Calculated properties

DFT-PBEsol gives rhombohedral In4Al3P2As5 in #160 a volume of 25.1 Å³/atom.
MACE-MPA-0 (machine-learned potential) predicts that 4H-GeC in P63mc has a volume of 12.4 Å³/atom.
DFT-PBEsol predicts that tetragonal Fe5PtPdNi3 in #99 has a volume of 11.9 Å³/atom.
MACE-MPA-0 (machine-learned potential) predicts that triclinic Cs2PbO2 in #2 has a volume of 30.3 Å³/atom.
DFT (r2SCAN) gives tetragonal CaAg6Si2 in #123 a volume of 18.3 Å³/atom.
DFT-PBEsol gives cubic RhPt3 in #221 (biaxial ε_∥ = +1.2%, (001) plane) a volume of 14.8 Å³/atom.
HSE12s predicts that orthorhombic Pt3Fe3Cu2 in #65 has a volume of 14.2 Å³/atom.
PET-MAD-S 1.6 (machine-learned potential) gives Y4Ir7Pb6 in Im-3m (+1% uniaxial strain along [001]) a volume of 20.6 Å³/atom.
r²SCAN+SOC gives hexagonal In2ZrC in #194 a volume of 18.8 Å³/atom.
DFT-PBEsol gives K4Ca4AsP3 in Pmm2 a volume of 31.0 Å³/atom.
PET-OMAD-S (machine-learned potential) predicts that hexagonal Mg4IrPtAl2 in #187 (biaxial ε_∥ = -2%, (0001) plane) has a volume of 17.0 Å³/atom.
DFT (r2SCAN) predicts that trigonal V2PdAuS4 in #149 has a volume of 16.3 Å³/atom.
DFT (r2SCAN) gives orthorhombic tridymite (silicon dioxide) in #20 a volume of 14.9 Å³/atom. Measurements on SiO2 (C2221) find a volume of 15.08 Å³/atom (diffraction).
MS-B86bl gives cubic Mo3Zn in #223 a volume of 14.9 Å³/atom.
DFT-PBEsol predicts that monoclinic Hg2Be3Se3Te2 in #8 has a volume of 23.2 Å³/atom.
DFT (r2SCAN) gives KBe4As3 in P4/mmm a volume of 17.4 Å³/atom.
SevenNet-l3i5 (machine-learned potential) gives monoclinic Sc2Cr2CSi2 in #12 (remark: doubtful: it relaxed to a cell whose proportions differ from the given one's by over 8%) a volume of 14.0 Å³/atom.
DFT (r2SCAN) gives tetragonal Ba2YAgO4 in #123 (at 10 GPa) a volume of 18.2 Å³/atom.
DFT-PBEsol predicts that Mg2Cu3SbO6 in R-3c has a volume of 11.9 Å³/atom.
PET-OMAD-S+D3(BJ) (machine-learned potential) predicts that cinnabar (mercuric sulfide) in #154 (at 1 GPa) has a volume of 21.0 Å³/atom. When HgS (P3221) at ambient pressure is measured, the volume is 23.55 Å³/atom (diffraction).
PET-OMat-S (machine-learned potential) gives monoclinic ScVTa2O8 in #3 (biaxial ε_∥ = -1.5%, (001) plane) a volume of 11.5 Å³/atom.
DFT-PBEsol predicts that cubic strontium dioxide in #205 has a volume of 15.7 Å³/atom. In experiments on SrO2 (I4/mmm), the volume is 13.76 Å³/atom (diffraction).
r²SCAN+D3(BJ) predicts that C2H6Cd in P21/c has a volume of 10.0 Å³/atom. Measurements on C2H6Cd (P21/c) find a volume of 11.16 Å³/atom (150 K, diffraction).
N12 gives tetragonal YSb2O4Cl in #123 a volume of 15.2 Å³/atom.